{"formula": "cubic PbHfO3", "sg": "Pm-3m", "xc": "LAK", "remark": "doubtful: it includes the strain energy of another functional's geometry", "formation energy from the elements [eV/atom]": -2.92}
{"formula": "Au8Sb3As", "sg": "P4mm", "xc": "DFT (r2SCAN)", "remark": "doubtful: it includes the strain energy of another functional's geometry", "formation energy from the elements [eV/atom]": 0.11}
{"formula": "SrZn2Sb2", "sg": "P-4m2", "xc": "DFT (LDA)", "formation energy from the elements [eV/atom]": -0.18}
{"formula": "MgZnO2", "sg": "P3m1", "xc": "DFT (LDA)", "remark": "doubtful: it includes the strain energy of another functional's geometry", "formation energy from the elements [eV/atom]": -2.17}
{"formula": "MgWO4", "sg": "I41/amd", "measured": "MgWO4 (P2/c): formation enthalpy = -2.621 eV/atom (298 K, Kubaschewski's thermochemical tables)", "xc": "DFT (r2SCAN)", "formation energy from the elements [eV/atom]": -2.52}
{"formula": "HfTiSiGe", "sg": "Pmmm, orthorhombic", "xc": "DFT (PBEsol)", "formation energy from the elements [eV/atom]": -0.50}
{"formula": "ScPb2BiO6", "sg": "P4/mmm, tetragonal", "xc": "DFT (PBEsol)", "formation energy from the elements [eV/atom]": -1.60}
{"formula": "FeRu3PtNi3", "sg": "P-4m2", "xc": "PET-OMat-S (machine-learned potential)", "formation energy from the elements [eV/atom]": 0.07}